Simulation summary

ZnSc2Se4 (zinc scandium selenide) (#62) by r2SCAN -> calculated band gap 1.50 eV; vs experiment: ZnSc2Se4 (Fd-3m): band gap 1.35 eV (powder, diffuse reflectance)
LaErO3 (lanthanum erbium oxide) (#156) by r2SCAN (remark: 4f levels left out) -> calculated band gap 4.54 eV
MgNaSbO4 (#122) by HSE06 -> calculated band gap 4.02 eV
CuBe2InTe4 (copper beryllium indium telluride) (#121) by HSE06+D3 -> calculated band gap 1.48 eV
ordered CuGaW1.5Mo0.5O8 (#7) by HSE06 -> calculated band gap 1.52 eV
SbBr3 (#148) by r2SCAN+rVV10 -> calculated band gap 2.87 eV
Ba2ThPd3 (Immm) by r2SCAN -> calculated band gap 0.00 eV
NaTl2BaB3O9 (#146) by r2SCAN -> calculated band gap 1.29 eV
KLiAgSbS4 (P-421m) by HSE06 -> calculated band gap 2.33 eV
Ca2PdSnS6O24 (#146) by HSEsol -> calculated band gap 3.03 eV
monoclinic GaTe (C2/m) by r2SCAN+D4 -> calculated band gap 1.36 eV; vs experiment: band gap 1.66 eV (layered, 300 K)
CuMgSi2O6 (P21/c) by HSE06 -> calculated band gap 3.99 eV